Calculated properties

monoclinic AgAuCl4 (C2/c, No. 15), (001) in-plane biaxial strain of +2% | rVV10 | V/N: 25 Å^3/atom [experimental value: unstrained AgAuCl4 (C2/c): volume 24.88 Å³/atom (diffraction)]
orthorhombic ordered BaSe0.25Te0.75 (Cmmm, No. 65), (001) in-plane biaxial strain of -1.6% | SevenNet-0 (machine-learned potential) | V/N: 41 Å^3/atom
rhombohedral ordered SnS0.25Se0.25Te0.5 (R-3m, No. 166), under 3 GPa pressure | LDA | V/N: 26 Å^3/atom
trigonal SrMgZn2Ge2 (P-3m1, No. 164) | SOGGA | V/N: 20 Å^3/atom